PBE gives IrCo2Ni in P3m1, no. 156 a volume of 12.1 Å³/atom. PW91 predicts that ZnMnSe2 in R3m has an E_f of -0.51 eV/atom. PET-MAD-S 1.6 (machine-learned potential) predicts that Pd4Al3Si in R3, no. 146 has an E_f of -0.84 eV/atom. LDA gives wurtzite cadmium(II) selenide a C33 of 90.52 GPa, a C44 of 13.73 GPa, a νH of 0.369, a longitudinal sound speed in the polycrystalline material of 3.661 km/s, a vt (polycrystal) of 1.669 km/s and a Debye temperature ΘD from the average sound velocity of 185.4 K. In experiments on it, the C33 is 83.6 GPa (hexagonal), the C44 is 13.17 GPa (single crystal, 298 K), the Poisson's ratio is 0.37, the longitudinal speed of sound is 3.86 km/s (single crystal, 300 K, piezoelectrically active mode), the transverse speed of sound is 1540 m/s (hexagonal, class 6mm, piezoelectrically stiffened shear mode v4D) and the Debye temperature is 181 K. PET-MAD-S 1.6+D3(BJ) (machine-learned potential) predicts that c-zirconium(IV) oxide has a volume of 10.9 Å³/atom. Experiment gives it a volume of 11.34 Å³/atom (diffraction). PBE+U predicts that SrGeVO4 in Pnma, no. 62 has a cell parameter a of 11.96 Å, a b-axis length of 6.773 Å and a c-axis lattice parameter of 5.162 Å. PBE predicts that CaCdHg6S8 in P-42m (at 4 GPa) has a calculated VBM–CBM gap of 0.34 eV. PBEsol gives a 2D form of ZnPbCl6 an average nearest-neighbor distance of 2.463 Å, a geometric thickness (center to center of the outermost atoms) of 2.877 Å, a cell parameter a of 6.342 Å and a mean distance between the lead site and the 6 closest atoms of 2.548 Å. r2SCAN predicts that Sn4C3Ge in P3m1, no. 156 has a density of states within about 0.2 eV of the Fermi energy of 0.218 states/eV per atom. HSE06@PBE gives rock-salt rubidium bromide in Fm-3m, no. 225 a calculated lowest direct bandgap of 5.468 eV. In experiments on it, the band gap is 7.5 eV (at an uncertain temperature). r²SCAN+rVV10 predicts that GaB3P4 in Imm2, no. 44 (at 3 gigapascals) has a cell parameter a of 3.326 Å, a b-axis length of 13.42 Å, a c-axis lattice parameter of 5.884 Å, a density of 2.860 g/cm^3, an average nearest-neighbor distance of 1.897 Å and a P-site bond distance averaged over the first neighbor shell of 1.897 Å. MS2 predicts that ZrTiNb2N4 in R3m, no. 160 (+2% biaxial (0001) strain at constant perpendicular cell length) has a density of states within about 0.2 eV of the Fermi energy of 0.408 states/eV per atom.